Calculated properties

compound & symmetry & case & theory & remark & result & observed \\
\hline
Ba3SrN2FBr & Pm & - & HSE06 & - & mixing energy relative to Ba$_{4}$N$_{2}$FBr and Sr$_{4}$N$_{2}$FBr in the R-3m structure 8.515 meV atom⁻¹ & - \\
Ta2Mo2SSe7 & Pm & Bi substituting for Se (site 4 of 7), 1 in 14 & r²SCAN+D3(BJ) & - & unit-cell edge length a 5.824 Å; cell parameter along the b axis 3.318 Å; cell parameter along the c axis 13.17 Å; ⟨d$_{NN}$⟩ (dopant site, 3-fold coordination) 2.992 Å; volume change per atom 1.188 % & - \\
BiInSe3 & Pnma & (100) surface, 9.8 Å film & WC & doubtful: it includes the strain energy of another functional's geometry & γ$_{surf}$ 0.3 J m⁻² & - \\
AlInO$_{3}$ & C2/m & - & r²SCAN & - & formation enthalpy -2.6 eV atom⁻¹ & - \\
MgCu2SiS4 & Pmn21 & - & LDA & - & calculated maximum gap around the Fermi energy 1.889 eV; calculated gap between the highest occupied and lowest unoccupied levels 1.889 eV & band gap 3.2 eV (powder, UV/Vis/NIR diffuse reflectance) \\
Sr$_{2}$RhNi$_{3}$Sb$_{4}$ & P-4m2 & neutral Ni vacancy (4-fold site), 30-atom cell & r²SCAN & - & DOS near E$_{F}$ (about ±0.4 eV) 0.578 states/eV per atom & - \\
Pt$_{5}$TlAs & P4/mmm & - & PBEsol & - & DOS near E$_{F}$ (about ±0.4 eV) 0.247 states/eV per atom & - \\
K$_{2}$CuNbS$_{4}$ & Fddd & substitutional Pb impurity at the Cu site, 1 in 4 & r²SCAN+rVV10 & - & substitution energy E$_{sub}$ 1.9 eV & - \\
Sr$_{2}$CuCrO$_{3}$S(100) slab & P4/nmm & 7.7 Å film & HSE06 & - & calculated bandgap energy 2.4 eV & - \\
KSnH & P-1 & substitutional In impurity at the Sn site, 1 in 12 & LDA & doubtful: it includes the strain energy of another functional's geometry & substitution energy E$_{sub}$ 0.6 eV & - \\
Ag$_{2}$TcI$_{6}$ & R-3 & - & HSE06 & - & DOS near E$_{F}$ (about ±0.2 eV) 0.797 states/eV per atom & - \\
Ti2PdZn & I4/mmm & - & PET-MAD-S 1.6 (machine-learned potential) & - & lowest optical-branch frequency at the BZ center (negative for an imaginary mode) 138.9 cm-1 & - \\
LuBiO4 & C2/c & (010) surface, 10.9 Å film & r²SCAN & - & electron affinity χ 6.2 eV & - \\
LiMg$_{3}$Rh$_{4}$Zn$_{4}$ & Cm & - & PBEsol & - & V/N 14 Å³/atom & - \\
CsAcS2 & R-3m & (11-20) surface, 4.4 Å film & r²SCAN & - & γ$_{surf}$ 0.5 J m⁻² & - \\
CuMnBr$_{6}$ & C2/m & - & r²SCAN+rVV10 & - & DOS near E$_{F}$ (about ±0.4 eV) 0.588 states/eV per atom; spin polarisation in the vicinity of the Fermi level -13.86 %; largest on-site spin moment 3.294 μ_B & - \\
Co$_{2}$AgSn$_{4}$ & R-3m & - & PBEsol & - & formation enthalpy -0.1 eV atom⁻¹ & - \\
Ba$_{2}$MgAg$_{7}$ & P-4m2 & neutral Mg on the Ba site, 30-atom cell & HSE06 & - & DOS near E$_{F}$ (about ±0.4 eV) 0.336 states/eV per atom & - \\
BaMg6Ag4 & P-6m2 & neutral Ag-on-Mg antisite (12-fold site), 33-atom cell, from the pure elements & N12 & doubtful: it includes the strain energy of another functional's geometry & formation energy 0.1 eV & - \\
Zr$_{2}$MnPt$_{9}$ & P4/mmm & neutral N interstitial defect, 24-atom cell & r²SCAN & doubtful: the result may have an error that comes from the set-up or the analysis & largest on-site spin moment 3.812 μ_B & - \\
Sc$_{3}$RuCoAl$_{2}$Ga$_{2}$ & Pm & - & r²SCAN+rVV10 & doubtful: it includes the strain energy of another functional's geometry & mixing energy relative to Sc$_{3}$RuCoGa$_{4}$ and Sc$_{3}$RuCoAl$_{4}$ in the P-6 structure -27.33 meV atom⁻¹ & - \\
TaTiNb$_{4}$Ge$_{4}$ & P4/m & - & r²SCAN & - & formation enthalpy -0.5 eV atom⁻¹ & - \\
CoIrAl$_{6}$ & Cm & - & PBEsol & - & net magnetization 0.1 μ_B/atom & - \\
UCu$_{2}$Ge$_{2}$(100) slab & I4/mmm & 6.0 Å film & PBEsol+SOC & - & net magnetization 0.5 μ_B/atom & - \\
LaCu2SnSb & - & (110) film, about 9 Å thick ({100} on the underlying tetragonal axes), with Ag for the outermost Cu & BLYP & doubtful & DOS near E$_{F}$ (about ±0.2 eV) 0.421 states/eV per atom & - \\
Ca$_{4}$PdO$_{6}$ & R-3c & substitutional La impurity at the Ca site (6-fold site), 1 in 16 & HSE06 & doubtful: it includes the strain energy of another functional's geometry & substitution energy E$_{sub}$ 0.0 eV & - \\
HfTe3 & P21/m & Nb substituting for Hf, 1 in 8 & r²SCAN+D3(BJ) & - & unit-cell edge length a 5.861 Å; cell parameter along the b axis 3.894 Å; cell parameter along the c axis 10.18 Å; ⟨d$_{NN}$⟩ (dopant site, 8-fold coordination) 2.939 Å; volume change per atom -0.791 % & - \\
Hf$_{5}$ZrSi$_{3}$ & Amm2 & - & TM & - & formation enthalpy -0.8 eV atom⁻¹ & - \\
NaCuC$_{2}$(110) slab & P4/mmm & 10.5 Å film & PBEsol & - & ionisation energy 5.2 eV & - \\
SrLa$_{2}$InN & P2/m & - & vdW-DF3-opt1 & - & DOS near E$_{F}$ (about ±0.4 eV) 0.631 states/eV per atom & - \\
Rh$_{2}$Si(010) slab & Pnma & 7.8 Å film & SCAN+rVV10 & - & DOS near E$_{F}$ (about ±0.2 eV) 0.797 states/eV per atom & - \\
AuO(110) slab & I4$_{1}$/a & 9.6 Å film & PBEsol & - & ionisation energy 6.2 eV & - \\